First-principles data

When Al6TeO12 in R-3 is calculated with MS2, the hole effective mass (harmonic mean over directions) is 1.115 mₑ.
We ran DFT-PBEsol on MgZn2-type TiZn2 and found that its mean atomic volume is 14.3 A^3/atom. When it is measured, the volume is 15.19 Å³/atom (diffraction).
We ran DFT (LDA) on GaSe in P-6m2 and found that its electron effective mass m* is 0.08 mₑ. In experiments on GaSe (phase not stated), the electron mass is 0.5 m_e (in the basal plane, indirect-gap conduction band minimum).
When ordered Ge0.5Si0.5O2 in P321 (-2.4% biaxial strain in the (0001) plane) is calculated with DFT-PBE, the electron effective mass m* is 0.56 mₑ.
We ran MACE-MPA-0 (machine-learned potential) on BaSeTe in Cc and found that its mean atomic volume is 38.8 A^3/atom.
When Hf3CoAu5 in R-3 is calculated with DFT-PBE, the maximum local spin moment is 1.460 μB.
When Ta3Nb2VN6 in P3 (+2.4% biaxial strain in the (0001) plane, other dimensions held) is calculated with MACE-MPA-0 (machine-learned potential), the strain energy is 21.13 meV atom⁻¹ and the mean in-plane normal stress in the tension-positive convention is 11.92 GPa.
We ran PBE+D3(BJ) on TiWS3Se in P3m1 and found that its density is 6.120 g cm⁻³, its nearest-neighbor distance averaged over all atoms is 2.435 Å, its cell length a is 3.256 Å, its length of lattice vector c is 12.02 Å and its mean distance d_avg of the 6 nearest atoms from the Ti site is 2.414 Å.